crystal; symmetry; case; method; remark; result; measured
Ta3CN2; Amm2; -; PBEsol; -; longest N–X distance (X = first-shell neighbor) 2.172 angstrom; -
MgZn5Te6; R3; -; HSE06@PBE; -; theoretical bandgap energy 2.22 eV; -
cubic perovskite SrTiO3; -; under biaxial strain of -1% in the (111) plane; PET-OMAD-S (machine-learned potential); -; "total energy per atom referenced to zero strain 2.650 meV/atom; ⟨σ∥⟩ (tension positive) -3.683 GPa"; -
W2MoO9; Cmmm; -; PBE; -; "a 7.444 angstrom; cell length b 12.87 angstrom; lattice parameter c 3.823 angstrom; mass density 5.508 g/cm³; mean nearest-neighbor separation 1.912 angstrom"; -
CsNaPb2Cl6; P4/mmm; -; WC; -; directionally averaged hole effective mass (harmonic mean) 0.183 m_0; -
ordered ZnSe0.5Te0.5; Cm; -; PBE; -; ΔE relative to the P3m1 configuration -4.340 meV/atom; -
NiCuIn; P6_3/mmc; -; r2SCAN; doubtful: it includes the strain energy of another functional's geometry; formation energy per atom 0.02 eV/atom; -
Bi3SbTe6; R3m; -1% biaxial strain in the (001) plane; PET-OMat-S+D3(BJ) (machine-learned potential); -; V/N 33.1 Å³/atom; -
Sr2CrFeO5; Fmm2; -; PBE+U; -; magnetic moment 0.00 μB/atom; -
PtCoGe; F-43m; -; PET-OMat-S (machine-learned potential); -; formation energy per atom -0.19 eV/atom; -
RuCo; P3m1; -; PBE; -; "DOS within ~0.2 eV of EF 1.119 states/eV per atom; spin polarisation of the electronic states near the Fermi level -7.83 %; maximum spin magnetic moment on a single atom 1.471 μ_B; direction-averaged Drude plasma frequency 5.840 eV; in-plane Drude plasma frequency 6.275 eV; free-carrier plasma energy in the c direction 4.855 eV"; -
zinc-blende InP; -; -; LDA; -; bulk modulus 71 GPa; bulk modulus 71 GPa (cubic)
AgH4AsO4; P2/m; -; PBE+D3(BJ); -; V/N 10.0 Å³/atom; -
Mo4S3Se4Te; Cm; +1.6% uniaxial strain along [010]; PBE+D3(BJ); -; V/N 19.5 Å³/atom; -
CaMnTe2; C2/m; -0.75% uniaxial strain along [010]; PBE; -; "maximum spin magnetic moment on a single atom 4.255 μ_B; total energy per atom referenced to zero strain 0.316 meV/atom; uniaxial tensile stress (negative in compression) -0.447 GPa"; -
Al2SeS; P-6m2; -3.6% biaxial strain in the (0001) plane; PBE+D3(BJ); without LO-TO splitting; highest-frequency Γ mode without LO–TO splitting 508 cm⁻¹; -
GeSi2; Cm; +1.6% uniaxial strain along [010]; PBEsol; doubtful: the gap is so narrow that the bands may be inverted; directionally averaged hole effective mass (harmonic mean) 0.236 m_0; -
RhPtAl2; P4/mmm; -; PBE; -; formation energy per atom -1.00 eV/atom; -
PdNi3Ge4; Pm; under biaxial strain of -0.8% in the (010) plane; LDA; -; V/N 13.5 Å³/atom; -
VN; P4/nmm; pressurized to 8 GPa; GFN1-xTB (tight binding); doubtful; V/N 7.9 Å³/atom; VN (Fm-3m) at ambient pressure: volume 8.79 Å³/atom (diffraction)
wurtzite CdSe; P63mc; -2% uniaxial strain along [0001]; rev-vdW-DF2; without LO-TO splitting; highest-frequency Γ mode without LO–TO splitting 183 cm⁻¹; -
RuCoNi; C2/m; +1.5% axial strain in the [010] direction; r2SCAN; -; V/N 11.9 Å³/atom; -
ordered WSe1.25Te0.75; P3m1; -3.6% (0001) biaxial strain, out-of-plane dimension fixed; PBE+D3(BJ); -; "mean nearest-neighbor separation 2.565 angstrom; shortest Se nearest-neighbour distance 2.517 angstrom; longest Se–X distance (X = first-shell neighbor) 2.528 angstrom"; -
Lu2Ge2O5; P-3m1; pressurized to 8 GPa; LDA; -; theoretical direct gap Eg,dir 0.698 eV; -